{"compound": "Mg3ZnTe4", "space_group": "P-43m", "system": "Hg substituting for Mg, 1 in 12", "method": "GGA-PBE", "lattice constant a [Å]": 6.436, "mean distance from the doped site to its 4 nearest neighbours [Å]": 2.872, "change in volume per atom [%]": 0.383}
{"compound": "Zr2HfCN2", "space_group": "P-3m1, No. 164", "system": "B-for-C substitution (B(C)), 1 in every 4 substituted", "method": "GGA-PBEsol", "density of states within about 0.4 eV of the Fermi level [states/eV per atom]": 0.274}
{"compound": "HfWS2Se2", "space_group": "Pm, No. 6", "method": "r²SCAN+D3(BJ)", "mean distance from Hf to its 6 nearest neighbours [Å]": 2.592}
{"compound": "ordered Cd0.75Hg0.25Se0.25Te0.75", "space_group": "R3m, No. 160", "system": "(11-20) face, slab thickness = 6.8 Å", "method": "GGA-PBE", "electron affinity [eV]": 3.58}
{"compound": "low cristobalite (SiO2)", "system": "(001) face, slab thickness = 8.6 Å", "method": "DFT-LDA", "mean distance to the nearest neighbour [Å]": 1.586, "distance between the film's outermost nuclei [Å]": 7.393, "shortest distance between two atoms [Å]": 1.520}
{"compound": "CuNi", "space_group": "P-6m2, No. 187", "method": "GGA-PBEsol", "remark": "doubtful", "density of states within about 0.4 eV of the Fermi level [states/eV per atom]": 1.086}
{"compound": "ordered GeS0.5Te0.5", "space_group": "Cm, No. 8", "method": "HSE03", "calculated smallest direct gap [eV]": 0.627}
{"compound": "ScSbSeTe2", "space_group": "R3m, No. 160", "system": "ultrathin sheet, 1L", "method": "rVV10", "hole mass (harmonic mean over directions) [m_e]": 0.204}
{"compound": "zinc-blende GaN", "space_group": "F-43m", "system": "(110) surface, 9.6 Å film", "measured": "GaN (P63mc): electron affinity 4.1 eV (n-type)", "method": "PBE0@PBE", "electron affinity [eV]": 3.72}
{"compound": "Ni", "space_group": "Fm-3m", "measured": "volume 10.94 Å³/atom (diffraction)", "method": "DFT-LDA", "volume [Å³/atom]": 10.1}
{"compound": "CuMgP", "space_group": "Pnma, No. 62", "system": "neutral missing Cu atom (V(Cu)), supercell size: 24 atoms, reference: pure elements", "method": "optB88-vdW", "remark": "doubtful: it includes the strain energy of another functional's geometry", "formation energy [eV]": 0.18}
{"compound": "ordered Sc0.5Al0.25In0.25N", "space_group": "Cm, No. 8", "system": "(010) face, slab thickness = 4.7 Å", "method": "r²SCAN+D3(BJ)-ATM", "electron affinity [eV]": 3.09}